Sr2CuIrO6 (I4/m) | DFT-r2SCAN | volume: 12.3 Å³ per atom
Ba4Mn2Ti3As2O9 (I4mm) | r2SCAN+rVV10 | volume: 15.8 Å³ per atom
Sr2BiFeO6 (Fm-3m) | r2SCAN+U | volume: 13.3 Å³ per atom
Ag3NbSe4 (I-42m) | r2SCAN+rVV10 | volume: 26.2 Å³ per atom
LaSCl (Pnma) | DFT-r2SCAN | volume: 25.1 Å³ per atom [measured: LaSCl (Pbcm): volume = 28.01 Å³/atom (diffraction)]
O2RbSc (R-3m) | DFT-HSE06 | volume: 14.6 Å³ per atom [measured: O2RbSc (P63/mmc): volume = 14.63 Å³/atom (diffraction)]
Zr4Ir4Sn3 (P-43m) | DFT-r2SCAN | volume: 22.8 Å³ per atom
AlCr3Mg2O8 (R-3m) | r2SCAN+U | volume: 10.2 Å³ per atom